DFT-PBEsol predicts that Nb7Co6 (R-3m) (+1% uniaxial strain along [11-20]) has a cell volume per atom of 13.9 Å³ per atom. DFT-PBEsol predicts that YCuS2 (C2/m, monoclinic) has a cell volume per atom of 19.7 Å³ per atom. When YCuS2 (Pnma) is measured, the volume is 21.06 Å³/atom (diffraction). vdW-DF-C09 gives Mg2CdGeS4 (Cm, monoclinic) (+3% (001) biaxial strain) a cell volume per atom of 19.8 Å³ per atom. DFT-r2SCAN predicts that MnReB8 (P2/m, monoclinic) has a cell volume per atom of 7.8 Å³ per atom. MACE-MPA-0 (machine-learned potential) gives EuPtGe3 (I4mm) a cell volume per atom of 20.7 Å³ per atom. Measurements on it find a volume of 20.05 Å³/atom (293 K, diffraction). SevenNet-0 (machine-learned potential) gives CdMgO2 (I-42d, tetragonal) a cell volume per atom of 14.5 Å³ per atom. OFR2 gives HfMnRhNi (F-43m, cubic) a cell volume per atom of 14.6 Å³ per atom. PET-OMat-S (machine-learned potential) gives BaSrMg5Cu5 (Pmmm, orthorhombic) a cell volume per atom of 21.7 Å³ per atom. r2SCAN+SOC gives PtAg3 (Pm-3m, cubic) a cell volume per atom of 16.6 Å³ per atom. r2SCAN+D3(BJ)-ATM gives C10H12Br2CuN4O2 (P-1, triclinic) (pressurized to 1 GPa) a cell volume per atom of 10.0 Å³ per atom. As measured, C10H12Br2CuN4O2 (P-1) at ambient pressure has a volume of 10.84 Å³/atom (123 K, diffraction). DFT-PBEsol gives ZnCuAl4O8 (F-43m, cubic) (pressurized to 4 GPa) a cell volume per atom of 9.3 Å³ per atom. DFT (LDA) predicts that ZnAs2Te (R3m, rhombohedral) (-0.5% (0001) biaxial strain) has a cell volume per atom of 24.4 Å³ per atom.